DFT results

[GFN1-xTB (tight binding)] wurtzite indium(III) phosphide (space group P63mc, #186): mean atomic volume = 26.7 Å3/atom [experimental value: InP (F-43m): volume 25.27 Å³/atom (diffraction)]
[MS1] ScGaN2 (space group Cm): mean atomic volume = 12.6 Å3/atom
[PBEsol] orthorhombic ordered MgS0.25Se0.75 (space group Amm2, #38): mean atomic volume = 25.2 Å3/atom
[HISS] GdScO3 (space group Pnma): mean atomic volume = 12.4 Å3/atom [experimental value: volume 12.47 Å³/atom (diffraction)]